Computed values

trigonal CsAu3S2 in P-3m1, no. 164
functional: SCAN
volume per atom: 29.3 Å³/atom
experiment: volume 28.11 Å³/atom (diffraction)

trigonal HfWMoC3 in P3m1, no. 156
functional: PET-OMAD-S (machine-learned potential)
bulk elastic modulus: 290 GPa

InBN2 in P-4m2, -0.5% biaxial strain in the (110) plane
functional: GGA-PBEsol
arithmetic mean of the Voigt and Reuss shear moduli: 114.5 GPa
polycrystalline Young's modulus (Hill): 293.6 GPa
E_strain: 0.627 meV/atom
average in-plane stress (tensile positive): -1.851 GPa
Hill-averaged Poisson ratio: 0.282

YAuSn in P63mc
functional: GGA-PBEsol
remark: doubtful
intrinsic resistivity at 300 K: 43.6 μΩ cm

AlB2-type ZrB2 in P6/mmm
functional: GGA-PBEsol
c33: 453.6 GPa
c44: 266.2 GPa
Hill-averaged Poisson ratio: 0.134
polycrystalline P-wave velocity: 9.631 km s⁻¹
transverse sound velocity vt of the polycrystalline aggregate: 6.262 km s⁻¹
Debye temperature from elastic constants: 946.1 K
experiment: C33 436.1 GPa (single crystal, 300 K), C44 248 GPa (hexagonal), Poisson's ratio 0.11 (polycrystal), Debye temperature 585 K (calorimetric, low temperature, acoustic modes only convention, low-temperature heat capacity)

cubic NbV in Pm-3m, no. 221
functional: r²SCAN
density of states N(E) averaged over approximately EF ± 0.4 eV: 1.508 states/eV per atom

cubic ZnAl in Fd-3m, no. 227
functional: GGA-PBEsol
mass density: 4.829 g/cm3
average nearest-neighbor distance ⟨dNN⟩: 2.743 Å
unit cell dimension a: 6.334 Å
average nearest-neighbor distance at the 8-coordinate Zn site: 2.743 Å

orthorhombic ordered Sn0.75Si0.25O2 in Immm, no. 71
functional: GGA-PBEsol
εs: 14.7

trigonal CaCd2P2 in P-3m1, no. 164
functional: GGA-PBEsol
volume per atom: 21.7 Å³/atom
experiment: volume 22.28 Å³/atom (diffraction)

cubic Li in Im-3m, no. 229, -4.5% biaxial strain parallel to (001), zero out-of-plane strain
functional: GGA-PBEsol
calculated band gap Eg: 0.00 eV
experiment: unstrained Li (bcc, Im-3m): band gap 0 eV (a metal, no gap)

cubic AlAs
functional: LDA
calculated Eg^dir: 1.931 eV
experiment: smallest direct gap 3.13 eV (Gamma-Gamma)

hexagonal close-packed Zr, at 6 gigapascals
functional: GGA-PBEsol
basal-plane ρλ: 12.99 10⁻¹⁶ Ω m²
c-axis resistivity–mean free path product: 8.357 10⁻¹⁶ Ω m²

tetragonal ordered Sc0.5In0.5N in P-4m2, no. 115
functional: GGA-PBE
volume per atom: 15.3 Å³/atom

Ir3Ni in P-6m2
functional: PET-OMAD-S (machine-learned potential)
bulk elastic modulus: 331 GPa

tetragonal Na2HgO2 in I4/mmm, no. 139, biaxial ε∥ = -1.5%, (001) plane
functional: PBE+D3
average electron effective mass: 0.53 mₑ

wurtzite BN, applied [11-20]–[0001] shear of +0.75%
functional: GGA-PBEsol
average nearest-neighbor distance ⟨dNN⟩: 1.557 Å
shortest B nearest-neighbour distance: 1.557 Å
first-shell B bond distance (max.): 1.575 Å

monoclinic GaAl2P2As in Cm, no. 8
functional: PET-OMat-S (machine-learned potential)
lowest zone-center optical phonon frequency (negative if imaginary): 96.58 1/cm
average lattice thermal conductivity at 300 K: 31.16 W/m·K
average κL at 300 K (isotopically pure): 31.65 W/m·K

cubic ordered HgTe0.25Se0.75 in P-43m, no. 215
functional: GGA-PBE
formation energy from the elements: -0.18 eV/atom

zinc-blende ZnS in F-43m, +0.5% uniaxial strain along [111]
functional: GGA-PBEsol
E_strain: 0.139 meV/atom
σ_uniaxial (tensile > 0): 0.603 GPa

cubic ordered Ta0.25Nb0.75 in Fm-3m, no. 225
functional: GGA-PBEsol
volume per atom: 17.5 Å³/atom

tetragonal CuRu3 in P4/mmm, no. 123
functional: GGA-PBEsol
intrinsic resistivity at 300 K: 17.9 μΩ cm

lonsdaleite Si
functional: MACE-MPA-0 (machine-learned potential)
volume per atom: 20.6 Å³/atom
experiment: Si (Fd-3m): volume 20.02 Å³/atom (298 K, diffraction)

Al3AsSb2 in P3m1, +3% uniaxial strain along [0001]
functional: GGA-PBEsol
volume per atom: 27.6 Å³/atom

rhombohedral NaInO2 in R-3m, no. 166, -1.5% uniaxial strain parallel to [0001]
functional: GLLB-SC
average electron effective mass: 0.37 mₑ